formula & symmetry & case & expt. & functional & remark & result \\
\hline
Mg$_2$ZnO$_3$ & P-3m1 & -2.4% uniaxial strain along [0001] & - & BLYP & - & elastic strain energy 5.442 meV atom⁻¹; uniaxial stress σ (positive in tension) -6.897 GPa \\
CoZnO$_2$ & Cm & -1.5% biaxial strain in the (001) plane & - & PBE+U & - & maximum local spin moment 2.511 Bohr magnetons \\
TaTe$_4$ & P4/mcc & -3.6% biaxial strain in the (001) plane & unstrained TaTe4 (P4cc): volume 28.89 Å³/atom (diffraction) & DFT (PBE) & - & volume 28.6 A^3/atom \\
ordered SrHf$_{0.5}$Ti$_{0.5}$O$_3$ & Amm2 & -3% biaxial strain in the (001) plane & - & DFT (PBE) & - & volume 12.9 A^3/atom \\
HfTi2V2N5 & R-3m & - & - & PET-OMat-S (machine-learned potential) & without LO-TO splitting & highest-frequency Γ mode without LO–TO splitting 586 cm^-1 \\
Y$_2$AlSi$_2$ & Immm & +1.5% uniaxial strain along [010] & - & DFT (PBEsol) & - & average DOS within approximately ±0.2 eV of the Fermi level 0.492 states/eV per atom; elastic strain energy 1.151 meV atom⁻¹; uniaxial stress σ (positive in tension) 1.067 GPa \\
ordered ScIn$_{0.5}$Ga$_{0.5}$S$_3$ & P-3m1 & - & - & DFT (PBE) & - & softest optical mode frequency at q = 0 (negative if unstable) 26.44 cm^-1 \\
Ga$_2$AlPAs$_2$ & P3m1 & +1% biaxial strain in the (0001) plane & - & DFT (PBE) & - & theoretical VBM–CBM gap 0.69 eV \\
Cu2TeSe & P3m1 & - & - & r2SCAN meta-GGA & - & average DOS within approximately ±0.4 eV of the Fermi level 0.341 states/eV per atom \\
ordered InAs$_{0.6}$Sb$_{0.4}$ & C2 & - & - & PET-OMAD-S+D3(BJ) (machine-learned potential) & - & softest optical mode frequency at q = 0 (negative if unstable) 47.90 cm^-1 \\
Co$_3$Pd$_3$Ni$_2$ & Pmm2 & - & - & DFT-LDA & - & net magnetization 0.94 μB per atom \\
BaFe$_2$P$_2$I$_2$ & Immm & spins ferromagnetic & - & DFT (PBEsol) & - & cell length a 5.091 Å; cell parameter along the b axis 7.093 Å; lattice parameter c 9.997 Å; D$_{calc}$ 5.196 g cm⁻³; avg. NN distance r$_{NN}$ 2.386 Å \\
ordered AlSe$_{0.75}$S$_{0.25}$ & P3m1 & +1% uniaxial strain along [11-20] & - & GW (G₀W₀@PBE) & - & theoretical VBM–CBM gap 1.95 eV \\
SnSiO4 & C2221 & - & - & optB88-vdW & doubtful: it relaxed to a cell whose proportions differ from the given one's by over 8% & effective mass of electrons 0.47 m_e \\
In$_2$AlAs$_3$ & Cc & +2% biaxial strain in the (010) plane & - & HSE06@PBE & - & theoretical VBM–CBM gap 0.72 eV \\
ScLuF6 & P2/m & - & - & DFT (PBEsol) & doubtful & harmonic average of the effective mass of holes over crystal directions 2.216 m_e \\
HSnPO$_3$ & - & two-dimensional crystal & - & r2SCAN meta-GGA & - & cell length a 4.610 Å; cell parameter along the b axis 6.243 Å; thickness excluding van der Waals radii 4.675 Å; minimum first-shell coordination distance d$_{min}$ of Sn 2.115 Å; maximum distance from Sn to its first-shell neighbors 2.170 Å \\
FePd & Pm-3m & - & FePd (CuAuI type, P4/mmm): ordered moment 2.85 μB (for Fe) & DFT (PBEsol) & not the ground state & average DOS within approximately ±0.2 eV of the Fermi level 1.457 states/eV per atom; mean magnitude of the group velocity on the Fermi surface 2.797 10⁵ m/s; degree of spin polarisation around E$_F$ -84.25 %; maximum local spin moment 3.039 Bohr magnetons; structural energy difference relative to the P63/mmc form 67.67 meV atom⁻¹ \\
Pb$_2$TiSnO$_6$ & Amm2 & +2.4% shear strain between [010] and [001] & - & TPSS & doubtful: the cells may differ in a second way, such as a distortion that only some of them made, so their differences needn't come from the stated change & harmonic average of the effective mass of holes over crystal directions 0.770 m_e \\
SiO2 & Cc & -2.4% uniaxial strain along [010] & unstrained SiO2 (α-quartz, P3121): band gap 8.9 eV & r2SCAN meta-GGA & - & theoretical VBM–CBM gap 6.40 eV \\
Si$_3$N$_2$P$_2$ & Pm & - & - & DFT (PBE) & - & first-shell ⟨d⟩ at the Si site 1.963 Å \\
AlBN2 & P-6m2 & - & - & DFT-LDA & - & theoretical VBM–CBM gap 2.28 eV \\
CoCu & Cmmm & - & - & r2SCAN meta-GGA & - & average DOS within approximately ±0.2 eV of the Fermi level 0.637 states/eV per atom; mean magnitude of the group velocity on the Fermi surface 4.528 10⁵ m/s; degree of spin polarisation around E$_F$ -57.33 %; maximum local spin moment 1.869 Bohr magnetons \\
SiGe5 & I-4m2 & at 1.5 GPa & - & PET-OMAD-S (machine-learned potential) & without LO-TO splitting & highest-frequency Γ mode without LO–TO splitting 391 cm^-1 \\
ordered Ge$_{0.75}$Si$_{0.25}$ & P6$_3$mc & +3% shear strain between [0001] and [1-100] & - & GFN1-xTB (tight binding) & - & elastic strain energy 2.035 meV atom⁻¹; τ 0.910 GPa \\
MoS2 & - & sheet & - & revPBE & - & average DOS within approximately ±0.2 eV of the Fermi level 0.410 states/eV per atom \\
kyanite (Al$_2$SiO$_5$) & - & - & band gap 9.4 eV (kyanite, 300 K, normal-incidence specular reflectance) & r2SCAN meta-GGA & - & theoretical smallest valence-to-conduction band gap at the same k-point 6.751 eV \\
ordered InP$_{0.5}$As$_{0.25}$Sb$_{0.25}$ & P-4m2 & +1.5% biaxial strain in the (001) plane, other dimensions held & - & MACE-MPA-0 (machine-learned potential) & without LO-TO splitting & highest-frequency Γ mode without LO–TO splitting 283 cm^-1 \\
ordered TiS$_{1.5}$Te$_{0.5}$ & P3m1 & +2% biaxial strain in the (0001) plane, other dimensions held & - & DFT-LDA & - & average DOS within approximately ±0.2 eV of the Fermi level 0.654 states/eV per atom \\
ordered MoS$_{0.5}$Se$_{1.5}$ & - & two-dimensional crystal, +1.6% uniaxial strain along a shortest lattice vector & - & DFT-LDA & doubtful & ionization energy 5.40 eV \\
NbPtS$_4$ & P2/m & at 6 GPa & - & DFT (PBE) & - & volume 18.2 A^3/atom \\
zinc-blende PbSe & - & - & - & r2SCAN meta-GGA & doubtful: it includes the strain energy of another functional's geometry & structural energy difference relative to the Pm-3m form -18.47 meV atom⁻¹ \\